DFT results

| formula | space group | case | experiment | functional | result |
|---|---|---|---|---|---|
| lead palladium oxide | Imma, no. 74 | - | - | HSE06 | theoretical bandgap 0.9 eV |
| Ca₃PbF₄ | P4/mmm, no. 123 | - | - | r²SCAN+rVV10, from the optical spectrum | intraband plasma frequency 4.32 eV |
| rock-salt gallium telluride | Fm3̄m, no. 225 | - | GaTe (monoclinic, C2/m): density = 5.44 g/cm³ | r²SCAN+rVV10 | crystallographic density Dx 6.63 g/cm³; signed distance to the hull of all other phases (positive above) 185 meV/atom; atomisation energy per atom 3.00 eV per atom; DOS(EF) 0.36 per eV per atom |
| RuIrBeB₂ | I4mm, no. 107 | - | - | r²SCAN+rVV10 | crystallographic density Dx 11.15 g/cm³; signed distance to the hull of all other phases (positive above) 65 meV/atom; atomisation energy per atom 6.53 eV per atom; DOS(EF) 0.19 per eV per atom |
| TiGePo | P4/nmm | - | - | r²SCAN+rVV10 | net spin moment 0.0 μ_B/atom |
| germanium diphosphide | Pbam, no. 55 | temperature: 300, bands: hse06, carriers: holes, doping: 19 | - | r²SCAN's bands fitted to HSE06's (with spin-orbit coupling) | band gap used in the calculation (HSE06 with spin-orbit coupling) 1.77 eV |
| ThFe₂B₆ | Immm, no. 71 | - | - | PBEsol | mean linear thermal expansion coefficient at 300 K (full QHA, PBEsol) 6.0 ppm/K; proportion of the expansion from γ > 0 modes offset by γ < 0 modes at 300 K in PBEsol 0.0 % |
| tritin tetroxide | C2/c, no. 15 | - | - | r2SCAN | average volume per atom 18 A^3/atom |
| beta-SnF2 | P212121 | - | volume = 18.11 Å³/atom (diffraction) | r2SCAN | average volume per atom 18 A^3/atom |
| Zr₅Sn₃Si | P6₃/mcm, no. 193 | - | - | r2SCAN | net spin moment 0.0 μ_B/atom |
| CuCl | Fm-3m | - | - | r2SCAN | net spin moment 0.0 μ_B/atom |
| BiMg₂O₂(PO₄) | Cmcm, no. 63 | - | - | HSE06 | net spin moment 0.0 μ_B/atom |
| Hf₃CdB₄ | P6̄m2, no. 187 | - | - | r2SCAN | average volume per atom 13 A^3/atom |
| In₃Se₄ | R3̄m, no. 166 | - | - | r²SCAN+rVV10 | enthalpy of formation -0.7 eV per atom |
| La₂Cu₂Cl | P6̄m2, no. 187 | - | - | r2SCAN | crystallographic density Dx 5.84 g/cm³; signed distance to the hull of all other phases (positive above) 10 meV/atom; DOS(EF) 0.68 per eV per atom |
| NaHoTi₂O₆ | Pmn2₁, no. 31 | - | - | r2SCAN | enthalpy of formation -3.3 eV per atom |